TaAs in I41md, no. 109 was studied in SOGGA, where its volume per atom equals 17 Å³ per atom.
Zr2WRu3Si3 in Amm2, no. 38 was studied in MACE-MPA-0 (machine-learned potential), where its volume per atom equals 15 Å³ per atom.
K2Ag2TiS4 in C2, no. 5 was studied in r2SCAN meta-GGA, where its volume per atom equals 26 Å³ per atom.
Within r²SCAN+D3(BJ), BaBi2O4 in R-3m is found to have a volume per atom of 20 Å³ per atom.
Experiment gives unstrained In6WO12 (R-3) a volume of 12.19 Å³/atom (diffraction). Within DFT (PBEsol), In6WO12 in R-3, no. 148 (+1.2% uniaxial strain parallel to [0001]) is found to have a volume per atom of 12 Å³ per atom.
Within MS-B86bl, Mo4AuGeC2 in P-6m2, no. 187 is found to have a volume per atom of 14 Å³ per atom.
Experimentally, Tl2O (R-3m) has a volume of 22.51 Å³/atom (diffraction). Within rev-vdW-DF2, Tl2O in R-3m, no. 166 is found to have a volume per atom of 23 Å³ per atom.
Within r2SCAN meta-GGA, Nb5Mo4 in P-3m1 is found to have a volume per atom of 17 Å³ per atom.